First-principles data

Compound	Symmetry	Case	Functional	Remark	Result	measured
tetragonal Cd2SeTe	No. 115	-	PBEsol	-	bulk modulus B 46 GPa	-
PbAl2ZrO6	Imm2	-4.5% biaxial strain in the (010) plane, other dimensions held	PBEsol	-	calculated minimum direct band gap 3.052 eV	-
orthorhombic CuNiB	No. 43	-	PBE	-	cell parameter a 8.297 Å; b 9.271 Å; unit-cell edge length c 6.264 Å	-
Sn3N4	P31c	-	PBE	doubtful: the gap is so narrow that the bands may be inverted	electron effective mass 0.09 m0	-
cubic zinc thioaluminate	No. 227	-0.8% uniaxial strain along [110]	PBE	-	volumetric mass density 3.213 g/cm³; average nearest-neighbor distance 2.370 Å; shortest Al nearest-neighbour distance 2.422 Å; maximum first-shell Al–neighbour separation r_max 2.435 Å; ⟨ε_⊥⟩ 0.212 %	unstrained ZnAl2S4 (spinel, Fd-3m): density = 3.25 g/cm³ (experimental density)
ZrMoS4	P-6m2	+1.5% uniaxial strain along [11-20]	RPBE	doubtful	density of states within about 0.2 eV of the Fermi energy 0.168 states/eV per atom	-
hexagonal Hf3Si3N8	No. 174	-	PBEsol	-	calculated band gap 2.22 eV	-
Ba2LaAl3O9	P-3m1	-	revPBE	doubtful	density of states within about 0.4 eV of the Fermi energy 0.546 states/eV per atom	-
hexagonal tungsten mononitride	No. 186	-	PBE	-	ΔE_f -0.07 eV atom⁻¹	WN (phase not stated): formation enthalpy = -24 kJ/mol
zinc-blende indium antimonide	-	-	optB88-vdW	-	volume 36.8 Å³ per atom	volume = 33.85 Å³/atom (diffraction)
wurtzite gallium antimonide	-	-3% biaxial strain in the (10-10) plane	PET-OMAD-S (machine-learned potential)	-	volume 27.4 Å³ per atom	-
monoclinic ZnMnSe2	No. 12	-1% biaxial strain in the (001) plane	PBEsol	-	total magnetic moment per atom 0.00 Bohr magnetons per atom	-
orthorhombic TaScB2	No. 31	-1.5% uniaxial strain along [010]	AM05	-	density of states within about 0.2 eV of the Fermi energy 0.510 states/eV per atom	-
trigonal Al3Sb2As	No. 156	-	LDA	-	volume 26.3 Å³ per atom	-
rhombohedral PbFe4Si3	No. 146	-	PBEsol	-	total magnetic moment per atom 0.50 Bohr magnetons per atom	-
CsCl-type RuV	-	-	PBEsol	-	ΔE_f -0.22 eV atom⁻¹	-